antifluorite rubidium sulphide (#225)
functional: SevenNet-l3i5+D3(BJ) (machine-learned potential)
volume per atom: 38.6 Å³/atom
observed: volume 37.31 Å³/atom (diffraction)

tetragonal tungsten(VI) oxide (#130), at a pressure of 2 GPa
functional: PET-OMat-S (machine-learned potential)
volume per atom: 13.9 Å³/atom
observed: WO3 (P4/ncc) at ambient pressure: volume 13.74 Å³/atom (diffraction)

Ti3NbCo8 (#160)
functional: MACE-MPA-0 (machine-learned potential)
volume per atom: 12.6 Å³/atom

B2 AuLu (Pm-3m)
functional: GGA-PBEsol
volume per atom: 20.9 Å³/atom
observed: volume 21.35 Å³/atom (diffraction)

MgZnSnO4 (Imma), at 6 GPa
functional: PET-OMAD-S (machine-learned potential)
volume per atom: 11.3 Å³/atom

galena (PbS) (Fm-3m)
functional: GGA-PBE
volume per atom: 27.0 Å³/atom
observed: volume 25.86 Å³/atom (120 K, diffraction)

body-centered cubic tungsten, (001) in-plane biaxial strain of -3%
functional: rVV10
volume per atom: 15.8 Å³/atom
observed: unstrained W (Im-3m): volume 15.85 Å³/atom (298 K, diffraction)

Li2InCd (#225)
functional: r²SCAN
volume per atom: 18.3 Å³/atom

TiMoC (#156)
functional: GGA-PBE
volume per atom: 12.6 Å³/atom

TiTa2W2C5 (Imm2)
functional: GGA-PBEsol
volume per atom: 10.5 Å³/atom

WVP2Cl2 (P-6m2)
functional: rev-vdW-DF2
volume per atom: 16.7 Å³/atom

palladium monogermanide (PdGe) (#194), initialized in the wurtzite phase
functional: PET-OMat-S (machine-learned potential)
volume per atom: 20.6 Å³/atom
observed: PdGe (Pnma): volume 15.75 Å³/atom (diffraction)

Ca5Zn2O7 (#12)
functional: rigid-ion Morse (force field)
volume per atom: 12.4 Å³/atom

perovskite LaNiO3 (#167)
functional: revPBE
volume per atom: 11.7 Å³/atom
observed: volume 11.25 Å³/atom (diffraction)

Al (Fm-3m)
functional: GGA-PBEsol
volume per atom: 16.2 Å³/atom
observed: volume 16.41 Å³/atom (diffraction)

ordered Ge0.5Si0.5O2 (#30)
functional: rigid-ion Morse (force field)
volume per atom: 9.1 Å³/atom

Zr3Nb2O10 (C2/m)
functional: r²SCAN
volume per atom: 10.7 Å³/atom

TiTaAl2 (#38), (010) in-plane biaxial strain of +2%
functional: GGA-PBEsol
volume per atom: 16.6 Å³/atom

cubic BaBiO3 (Fm-3m)
functional: MACE-MPA-0 (machine-learned potential)
volume per atom: 17.3 Å³/atom
observed: volume 16.90 Å³/atom (diffraction)

ordered Ta0.5Nb0.5P (#8)
functional: GGA-PBE
volume per atom: 16.0 Å³/atom

MnIrB2P2 (#1)
functional: PET-OMat-S (machine-learned potential)
remark: doubtful: this method may have relaxed the cell to another structure than the given one
volume per atom: 11.3 Å³/atom

Sn2Ge3SiN8 (Pm)
functional: PET-MAD-S 1.6 (machine-learned potential)
volume per atom: 13.3 Å³/atom

MnBi2Te4 (#166)
functional: DFT-LDA
volume per atom: 30.2 Å³/atom
observed: volume 31.69 Å³/atom (diffraction)

B2 AgCd
functional: r2SCAN+rVV10
volume per atom: 18.4 Å³/atom
observed: volume 18.46 Å³/atom (diffraction)